With PBEsol+SOC, we obtain for Pd (space group Im-3m) an electronic density of states near the Fermi level (within about 0.2 eV) of 1.231 states/eV per atom. With SevenNet-l3i5 (machine-learned potential), we obtain for MnP-type VS (-0.8% uniaxial strain parallel to [100]) a volume of 14 A^3/atom. Measurements on unstrained VS (Pnma) find a volume of 14.11 Å³/atom (diffraction). With mBEEF, we obtain for IrAgCo₄ (space group P4/mmm) an electronic density of states near the Fermi level (within about 0.2 eV) of 0.895 states/eV per atom, a spin polarisation of the electronic states near the Fermi level of -41.88 % and a largest on-site spin moment of 1.934 Bohr magnetons. With MS-PBEl, we obtain for Ru₂Si₃Ge (space group Pn3̄m) (remark: doubtful: it includes the strain energy of another functional's geometry) an E_f of -0.1 eV atom⁻¹. Calculations on CrRbSe₂O₈ (space group P3̄) (↑↑ spin arrangement) with hybrid DFT (HSE06) yield a net magnetization of 0.2 μB/atom. Calculations on PbMg₂Cl₆ (space group P3̄1m) with DFT (r2SCAN) yield an E_f of -1.9 eV atom⁻¹. Calculations on Al₃Co₄Ti (space group I4/mmm) (at a pressure of 9 GPa) with GAM yield a volume of 11 A^3/atom. With GAM, we obtain for NbCrSrBaO₆ (space group F4̄3m) (magnetic ordering: ferromagnetic) a net magnetization of 0.3 μB/atom. With PET-OMat-S (machine-learned potential), we obtain for AgPt₄Mg (space group F4̄3m) a polycrystalline shear modulus in the Voigt-Reuss-Hill approximation of 40.34 GPa, a polycrystalline Young's modulus (Hill) of 111.3 GPa, a C11 of 190.2 GPa, a C12 of 136.8 GPa, a C44 of 53.17 GPa and a Poisson's ratio (Voigt–Reuss–Hill average) of 0.380. With hybrid DFT (HSE06), we obtain for Cs2SrF4 (space group I4/mmm) (remark: doubtful: it includes the strain energy of another functional's geometry) an E_f of -3.3 eV atom⁻¹. With hybrid DFT (HSE06), we obtain for ZnLaSi₂ (space group P2₁/m) (+1.5% uniaxial strain parallel to [100]) a computed bandgap of 0.0 eV. Calculations on TaLaN₂O (space group P4mm) with DFT (r2SCAN) yield a computed direct gap Eg,dir of 1.364 eV. As measured, TaLaN2O (alloy, Imma) has a band gap of 2.0 eV (optical measurement). With rev-vdW-DF2, we obtain for GaBa₂Se₄ (space group P2₁/c) (remark: doubtful: it includes the strain energy of another functional's geometry) an E_f of -1.5 eV atom⁻¹. With hybrid DFT (HSE06), we obtain for Ni₂MoMnTi₄ (space group P4/mmm) a volume of 14 A^3/atom. Calculations on Sn₂Ni₂NbY (space group R3m) with MACE-MPA-0 (machine-learned potential) yield an E_f of -0.5 eV atom⁻¹. Calculations on Sn3Pb6Si5 (space group R3m) with DFT (r2SCAN) yield an electronic density of states near the Fermi level (within about 0.4 eV) of 0.211 states/eV per atom. Calculations on C₄H₄N₈ (space group P2₁/c) (at a pressure of 1 GPa) with r2SCAN+D3(BJ) yield a volume of 10 A^3/atom. In the lab, C4H4N8 (P21/c) at ambient pressure shows a volume of 10.39 Å³/atom (93 K, diffraction). Calculations on MnCN₂ (space group P6̄m2) (same cell size and shape as FeCN₂) with DFT (PBEsol) yield a computed bandgap of 0.0 eV. When unstrained MnCN2 (R-3m) is measured, the band gap is 3.4 eV (powder, 295 K, N K-edge X-ray emission and absorption). With DFT (r2SCAN), we obtain for CuCa₈ (space group Fm3̄m) a volume of 40 A^3/atom. With AM05, we obtain for In₇Li (space group Fm3̄m) (remark: doubtful) an electronic density of states near the Fermi level (within about 0.2 eV) of 0.421 states/eV per atom. Calculations on Al₂Pt₄MnV (space group P4mm) with DFT (r2SCAN) (remark: doubtful: it includes the strain energy of another functional's geometry) yield an E_f of -0.9 eV atom⁻¹. With BEEF-vdW, we obtain for CuAu₂Sb₄ (space group R3̄m) an electronic density of states near the Fermi level (within about 0.2 eV) of 0.489 states/eV per atom. With PET-MAD-S 1.6 (machine-learned potential), we obtain for CsPbBr3 (space group P4/mbm) (-3% uniaxial strain along [100]) an E_strained − E_unstrained of 2.047 meV atom⁻¹ and a longitudinal stress in uniaxial tension (+) or compression (−) of -0.507 GPa. With MACE-MPA-0 (machine-learned potential), we obtain for Ga₄B₃Sb₇ (space group R3) a polycrystalline shear modulus in the Voigt-Reuss-Hill approximation of 28.05 GPa, a polycrystalline Young's modulus (Hill) of 73.26 GPa, a C11 of 106.1 GPa, a C12 of 44.82 GPa, a C13 of 37.67 GPa and a C33 of 113.4 GPa.